Simulation summary

Calculations on Cu4Bi2O (C2/m) with r²SCAN+rVV10 yield an atomic volume of 16.2 Å³/atom. Calculations on orthorhombic Zn2GeO3 (P212121, orthorhombic) with r²SCAN yield a net magnetization of 0.00 μB/atom. Calculations on rhombohedral WZnN2 (R3m, rhombohedral) with r²SCAN yield a theoretical density of 10.97 g/cc, a signed distance to the hull of all other phases (positive above) of 18 meV per atom and a cohesive energy Ec of 5.18 eV per atom. With r²SCAN, we obtain for monoclinic Be2MgH6 (P21, monoclinic) an E_f of -0.14 eV per atom. Experimentally, Na3BP2O8 (C2/c) has a volume of 11.78 Å³/atom (diffraction). With r²SCAN, we obtain for monoclinic Na3BP2O8 (C2/c, monoclinic) an atomic volume of 11.7 Å³/atom. Calculations on the orthorhombic NiLiOF (001) surface (Pmmn, orthorhombic) with r²SCAN+U yield a surface energy γ of 0.57 J/m^2. As measured, LiGeTe2 (triclinic) has a density of 4.9 g/cm³ (X-ray density). Calculations on LiGeTe2 (P-1) with r²SCAN+rVV10 yield a theoretical density of 4.91 g/cc, a signed distance to the hull of all other phases (positive above) of -7 meV per atom and a cohesive energy Ec of 3.16 eV per atom. With r²SCAN, we obtain for monoclinic WTiN3 (C2/m, monoclinic) (no spin) an E_f of -0.99 eV per atom. With r²SCAN+U, we obtain for rhombohedral VSiO3 (R-3, rhombohedral) a modulus of elasticity in shear of 141 GPa and a tensile modulus of 351 GPa. With r²SCAN+DMFT at 600 K with a fixed double counting, we obtain for Fe2Rh3Si (P4/nmm) a relative DMFT spectral weight of the magnetic ions at the poorer gap edge (taken as 0 for no gap or a gap set by a wide band) of 0.00 % and an average long-lived magnetic moment of the Fe atoms from DMFT of 2.75 μB. Calculations on monoclinic Co5Ge (C2/m, monoclinic) with r²SCAN yield a bulk modulus K of 189 GPa. Calculations on tetragonal Ni4Co3V (I4/mmm, tetragonal) with r²SCAN yield an E_f of -0.03 eV per atom.